DFT results

WMoSe2Te2 in P3m1 | DFT (LDA) | calculated band gap 0.69 eV
As2Ca2OSr2 in I4/mmm, superlattice with a 1 + 1 repeat | PBEsol+D3(BJ) | calculated band gap 1.19 eV
Cu2S2Se2SnZn in C2, superlattice with a 1 + 1 repeat | MS2 (remark: doubtful: it includes the strain energy of another functional's geometry) | enthalpy of formation -0.38 eV atom⁻¹
CoNiSi2 in Pmm2 | DFT-PBEsol | density of electronic states g(E) within roughly 0.4 eV on either side of the Fermi level 0.407 states/eV per atom | spin polarization around the Fermi energy -13.59 % | max. atomic spin moment m_s 0.256 Bohr magnetons
GaInSeTe, atomically thin sheet, double layer, interlayer rotation 180°, Te at the Se top site | MACE-MPA-0+D3(BJ) (machine-learned potential) | bilayer E_bind per unit area 0.187 J/m^2
BiCaLa in Cmm2, superlattice with a 2 + 2 repeat | DFT-PBE | density of electronic states g(E) within roughly 0.4 eV on either side of the Fermi level 0.793 states/eV per atom
FO2Ta in P4/mmm | DFT-PBE | enthalpy of formation -2.95 eV atom⁻¹
CdSc2Se4, atomically thin sheet, bilayer, parallel stacking, Se over Sc | DFT-PBEsol | ionization potential 5.56 eV
fluorite-type BaF2 | GW (G₀W₀@PBE) | calculated band gap 9.45 eV; vs experimental value: band gap = 10.6 eV
CCrNZr in P3m1 | HSE03 | magnetic moment 0.66 μB per atom
As2LaRh2Y in Imm2, superlattice with a 1 + 1 repeat | PET-OMat-S (machine-learned potential) | Debye temperature Θ_D from the average sound velocity 209.2 K
AsGa3PSb in Pm, superlattice with a 2 + 2 repeat | PET-OMat-S (machine-learned potential) | bulk modulus B_0 56 GPa
Se2W, atomically thin sheet, 180°-twisted bilayer, Se-on-Se stacking | rev-vdW-DF2 | ionization potential 5.33 eV
HfSe2, atomically thin sheet, untwisted bilayer, Se over a subsurface Se site of the other layer | DFT (LDA) | electron affinity 5.32 eV
As4Mo2TaW in Pmm2 | DFT-PBEsol | density of electronic states g(E) within roughly 0.4 eV on either side of the Fermi level 0.507 states/eV per atom
AlGaN2 in P3m1 | DFT (LDA) | volume per atom 10.7 Å3/atom
rhombohedral BiFeO3 in R3c | AM05 (remark: not the ground state) | magnetic moment 0.65 μB per atom; vs experimental value: BiFeO3 (perovskite): saturation moment per atom = 0.01 μB (in a saturating field, 5 K, weak ferromagnetism of canted antiferromagnet, epitaxial film, SQUID magnetometry)
cubic perovskite BaO3Zr | rigid-ion Morse (force field) | volume per atom 14.8 Å3/atom; vs experimental value: volume = 14.73 Å³/atom (diffraction)
FeCoNi in I4mm | DFT-PBE | density of electronic states g(E) within roughly 0.4 eV on either side of the Fermi level 1.024 states/eV per atom | spin polarization around the Fermi energy -59.53 % | max. atomic spin moment m_s 2.589 Bohr magnetons
ZrSnSe2S2 in Cmm2, 4 + 4 superlattice | DFT-PBEsol | enthalpy of formation -0.78 eV atom⁻¹
InTe, atomically thin sheet, untwisted bilayer, Te facing a hollow of the other layer | r2SCAN+D3(BJ) | bilayer E_bind per unit area 0.230 J/m^2
IrO2, atomically thin sheet, parallel bilayer, O-on-O stacking | DFT (LDA) | work function 6.60 eV
AlSbO3 in Pm-3m | DFT-r2SCAN | electron effective mass 0.18 m0
HfGeZr2O8 in P1, 1 + 1 superlattice | DFT-r2SCAN | calculated band gap 4.47 eV
SrCaN in P2/c, 2 + 2 superlattice | r2SCAN+D3(BJ) | density of electronic states g(E) within roughly 0.4 eV on either side of the Fermi level 0.278 states/eV per atom
rock salt ClNa | DFT-r2SCAN | density 2.227 g/cm3 | mean distance to the closest neighbouring atom 2.793 Å | unit-cell parameter a 5.586 Å | mean Na–neighbor distance (6 nearest neighbors) 2.793 Å; vs experimental value: density = 2.16 g/cm³ (halite, 298 K), a = 5.641 Å (299 K, X-ray diffraction)
Te2W, atomically thin sheet | DFT-r2SCAN (remark: doubtful: it includes the strain energy of another functional's geometry) | enthalpy of formation -0.09 eV atom⁻¹
CrN2W in Pmma | DFT-PBE (remark: doubtful) | density of electronic states g(E) within roughly 0.4 eV on either side of the Fermi level 0.617 states/eV per atom
GeNi4Si3 in Pm | DFT-PBE | density of electronic states g(E) within roughly 0.4 eV on either side of the Fermi level 0.299 states/eV per atom
CuAu-ordered AsGa2P | GW (G₀W₀@PBE) | calculated band gap 1.69 eV; vs experimental value: GaP0.5As0.5 (alloy, F-43m): band gap = 2.05 eV
Al2AsIn2PSb2 in Pmm2, superlattice with a 1 + 1 repeat | LAK | electron effective mass 0.11 m0
AsIn3Sb2 in P3m1 | DFT-PBEsol | density of electronic states g(E) within roughly 0.4 eV on either side of the Fermi level 0.060 states/eV per atom